Simulation summary

Ni (Fm-3m)
functional: PBE
C12: 159.2 GPa
C44: 130.7 GPa
maximum site-projected spin moment: 0.643 Bohr magnetons
ν_VRH: 0.293
vL (polycrystal): 6.036 km/s
vt (polycrystal): 3.264 km/s
expt.: C12 = 155 GPa (single crystal, mean of published measurements), C44 = 122 GPa (single crystal, 298 K, zero magnetic field), ordered moment = 0.6 μB (fcc, for Ni, 0 K, neutron diffraction), Poisson's ratio = 0.3 (fcc, 298 K), longitudinal speed of sound = 5.83 km/s, transverse speed of sound = 3078 m/s (293 K, unmagnetized, hard)

alpha-Fe
functional: PBEsol
C12: 172.8 GPa
C44: 125.5 GPa
maximum site-projected spin moment: 2.082 Bohr magnetons
ν_VRH: 0.300
vL (polycrystal): 6.492 km/s
vt (polycrystal): 3.467 km/s
expt.: C12 = 136 GPa (bcc, single crystal, 300 K, adiabatic), C44 = 117.83 GPa (single crystal, 300 K), ordered moment = 2.2 μB (bcc, for Fe, 0 K, neutron diffraction), Poisson's ratio = 0.29 (Armco iron), longitudinal speed of sound = 5960 m/s (298 K, Armco iron), transverse speed of sound = 3.2 km/s (isotropic average)